Calculated properties

Formula, Space group, System, lab value, Theory, Result
ScOs3B4, "Cmcm, no. 63", -, volume = 10.68 Å³/atom (diffraction), "a learned potential, at 300 K with vibrations, on a structure that the potential relaxed and DFT didn't", vibrationally corrected equilibrium volume at 300 K (machine learning interatomic potential) 10.67 Å³/atom
Ag3Hg, "P63/mmc, no. 194", -, -, DFT (r2SCAN), λ⟨ω²⟩ (r2SCAN) 28 meV²; Allen-Dynes logarithmic average frequency ω_ln calculated with the r2SCAN functional 8.5 meV
ZnGaAlS4, I-4, -, -, "a calculation of effective masses (r²SCAN on HSE06's structure, without spin-orbit coupling)", electron density-of-states effective mass 0.28 m_e; hole density-of-states effective mass 2.73 m_e; average effective mass of holes 1.28 m_e; minimum interband spacing to the next-higher band over near-edge electron states 0.21 eV; smallest principal value of the conduction-band effective mass tensor 0.28 m_e; largest principal value of the conduction-band effective mass tensor 0.32 m_e
rhombohedral BiAlO3, -, -, -, "r²SCAN0, of the electrons alone, at long wavelengths", Δn 0.043; refractive index 2.189
HfNi3Ge2, "C2/m, no. 12", -, -, DFT (r2SCAN), atomic volume 13.7 Å³/atom
TaNb3Te8, "P2/m, no. 10", -, -, vdW-DF3-opt2, magnetic moment per atom 0.00 μB/atom
Cd2SiO4, "Imma, no. 74", -, -, DFT (r2SCAN), "max. principal κ_L (300 K, BTE, r2SCAN) 4.83 W/mK; lattice thermal conductivity enhancement on isotopic purification at 300 K (r2SCAN) 0.92 %"
Mg3ZnTe4, P-43m, -, -, "HSEsol, of the electrons alone, at long wavelengths", Δn 0.000; refractive index 2.361
Fe4Ni3, "I4/mmm, no. 139", -, -, DFT (r2SCAN), B_0 188 GPa
SrSn3Se4, "Pm, no. 6", -, -, hybrid DFT (HSE06), computed direct band gap 0.96 eV; computed band-gap energy (incl. SOC) 0.84 eV
trigonal BaSi2, "P-3m1, no. 164", (11-22) surface, -, DFT (r2SCAN), workfunction 2.96 eV
PdAu2, "C2/m, no. 12", -, -, DFT (r2SCAN), density 16.59 g/cc; signed distance to the hull of all other phases (positive above) 6 meV atom⁻¹; DOS at E_F 0.32 per eV per atom
PaSc3Ru3, R-3, -, -, DFT (r2SCAN), density 8.78 g/cc; signed distance to the hull of all other phases (positive above) 175 meV atom⁻¹; atomization energy per atom 5.77 eV per atom; DOS at E_F 0.76 per eV per atom
YMgO, "Cmce, no. 64", -, -, DFT (r2SCAN), "difference in %R between polarizations (λ = 633 nm) 48 points; mean interband contribution to Im ε between 800 and 2500 nm 43.2; volume-normalized absorption cross-section of a small spherical particle in water, averaged over λ = 700–1350 nm 2.0 μm² per μm³; volume-normalized absorption cross-section of a small spherical particle in water, averaged over λ = 400–700 nm 50.1 μm² per μm³"
CdSc2S4 thiospinel, -, -, -, "full matrix elements in PBEsol, on HSE06's bands", μ_n computed using full matrix elements 180 cm²/Vs
In2AsP, "I-42d, no. 122", "temperature: 600, carriers: holes, doping: 19", -, strained cells' stresses (r²SCAN+rVV10), longitudinal modulus C_L as entered in AMSET 107 GPa